Calculated properties

NaAgSnSe2 (P2_1/m, no. 11) by HSEsol → volume 24.1 Å³/atom
Ti7N8 (Fm-3m, no. 225) by DFT (PBE) → volume 10.0 Å³/atom
LaGdF6 (P-6m2, no. 187) by r2SCAN meta-GGA → volume 12.9 Å³/atom
ScNp2O6 (Immm, no. 71) by r2SCAN meta-GGA → volume 12.2 Å³/atom
3R-CaSi2 (R-3m) by r2SCAN meta-GGA → volume 22.4 Å³/atom; vs experimental value: CaSi2 (P-3m1): volume 22.25 Å³/atom (diffraction)
VReB (Ima2, no. 46) by r2SCAN meta-GGA → volume 10.9 Å³/atom
Au2NbSe2 (Pm, no. 6), NSP calculation by r2SCAN meta-GGA → volume 20.8 Å³/atom
ErPdIn (P-62m, no. 189) by DFT (PBE) → volume 21.7 Å³/atom